When the (11-20) surface of NiAs2O6 (space group P-31m) (4.9 Å film) is calculated with GGA-PBE, the electron affinity (EA) is 6.3 eV. We ran HSE06 on GeO₄Sn (space group Cmmm) and found that its calculated E_g^dir is 2.443 eV. We ran GGA-PBEsol on the (001) surface of Ni3Al4 (space group C2/m) (9.0 Å film) and found that its vacuum work function is 4.5 eV. We ran r²SCAN on the (11-20) surface of TiTaCN (space group R3m) (6.1 Å film) and found that its vacuum work function is 3.8 eV. When In3Al2Sb5 (space group Imm2) is calculated with GGA-PBEsol (remark: doubtful: it includes the strain energy of another functional's geometry), the ΔE_f is -0.1 eV/atom. We ran r²SCAN on InSSe₃Zn₃ (space group P4/mmm) and found that its mean density of states in a window of roughly ±0.4 eV centred on E_F is 0.124 states/eV per atom and its highest Γ-point phonon frequency of the simulation cell is 264.6 cm^-1. When PtZnZr₂ (space group P4mm) is calculated with GGA-PBE, the calculated band-gap energy is 0.0 eV. We ran HSE06@PBE on a (100) film of BaHCl (about 9 Å thick) and found that its calculated band-gap energy is 4.6 eV. We ran PET-OMat-S (machine-learned potential) on SSeZr (space group P3m1) (remark: doubtful: it includes the strain energy of another functional's geometry) and found that its ΔE_f is -1.4 eV/atom. We ran r²SCAN+D4 on the (112̄0) Al₂O₃ surface (space group R3̄) (slab thickness = 9.6 Å) and found that its ionization potential (IP) is 7.6 eV. When a neutral selenium antisite on the tellurium site (Se_{Te}) in Se₃TeW₂ (space group P3m1) (periodic cell with 24 atoms) is calculated with HSE06@PBE, the calculated maximum gap around the Fermi energy is 1.321 eV and the calculated energy gap between occupied and unoccupied states is 1.321 eV. When Na2TaNbO6 (space group R3) is calculated with GGA-PBE (remark: doubtful), the hole effective mass (harmonic mean over directions) is 3.394 m₀. When CdMgO₆Zn₄ (space group Cm) is calculated with PBEsol+U, the electron effective mass is 0.18 m₀. When an isolated sheet of SSeSn (space group P3m1) (number of layers: 4) is calculated with LAK, the calculated band-gap energy is 1.3 eV. Experiment gives SSeSn (alloy, P-3m1) a band gap of 1.59 eV (nanostructure, diffuse reflectance). We ran RPBE on oxygen at the nitrogen position (O_{N}) (site 2 of 4) in alpha-N₄Si₃ (sublattice concentration 1/16) (remark: doubtful: it includes the strain energy of another functional's geometry) and found that its energy of substitution is 1.4 eV. When a sheet of BiSbTe3 (space group R3m) (2 layers) is calculated with HSE06@PBE (remark: doubtful), the electron affinity (EA) is 4.1 eV. When beta-cristobalite O₂Si (space group I4̄2d) is calculated with HSEsol, the calculated maximum gap around the Fermi energy is 7.499 eV and the calculated energy gap between occupied and unoccupied states is 7.499 eV. When O2Si (phase not stated) is measured, the band gap is 9.0 eV (indirect). When the (010) surface of monoclinic ZrO2 (space group P21/c) (7.8 Å film) is calculated with HSE06@PBE, the electron affinity (EA) is 1.3 eV. Experiment gives ZrO2 (phase not stated) an electron affinity of 2.07 eV. We ran GGA-PBEsol on the (0001) alpha-O₃Rh₂ surface (slab thickness = 18.7 Å) and found that its electron affinity (EA) is 4.6 eV. We ran r²SCAN+D3(BJ) on S₃Se₅TaW₂Zr (space group Pm) and found that its avg. distance from S to its 3 NNs is 2.454 angstrom and its avg. distance from Se to its 3 NNs is 2.593 angstrom. We ran PET-OMat-S (machine-learned potential) on the (112̄0) NiPd surface (space group R3̄m) (slab thickness = 4.0 Å) and found that its γ_surf is 1.7 J/m². When Sb substituting for W in 2H-WSe2 (space group P63/mmc) (1 in 8) is calculated with HSE06, the maximum site-projected spin moment is 0.254 Bohr magnetons. When NaCl-type SSn is calculated with SevenNet-0 (machine-learned potential), the volume per atom is 25 Å3/atom. When SSn (Fm-3m) is measured, the volume is 24.39 Å³/atom (diffraction). When a sheet of Hf4PtS8Se2 is calculated with GGA-PBEsol, the ionization potential (IP) is 6.0 eV.